Calculated properties

As measured, In2Ge2O7 (C2/m) has a volume of 12.73 Å³/atom (300 K, diffraction). We ran SevenNet-l3i5 (machine-learned potential) on thortveitite-type In<sub>2</sub>Ge<sub>2</sub>O<sub>7</sub> (space group C2/m) and found that its volume is 13.5 Å³ per atom.

When Cd4Zn2SeS3Te2 (space group C2) is calculated with PBEsol, the volume is 26.1 Å³ per atom.

We ran PBEsol on Ba4BiAsO8 (space group Cmmm) and found that its volume is 16.4 Å³ per atom.

In the lab, VSi2 (P6422) shows a volume of 12.82 Å³/atom (diffraction). When hexagonal VSi<sub>2</sub> is calculated with PBEsol, the volume is 12.4 Å³ per atom.

When Fe2Co3Pt (space group P4mm) is calculated with HSE06 (remark: doubtful: the cell isn't fully relaxed), the volume is 12.7 Å³ per atom.

When Ba<sub>2</sub>TeBr<sub>2</sub> (space group R-3m) is calculated with MACE-MPA-0+D3(BJ) (machine-learned potential), the volume is 42.1 Å³ per atom.

When TlInSe<sub>2</sub>O<sub>6</sub>F<sub>2</sub> (space group Pm) is calculated with HSEsol+SOC, the volume is 15.1 Å³ per atom.

When LiMgIrSn (space group F-43m) is calculated with r²SCAN, the volume is 16.2 Å³ per atom.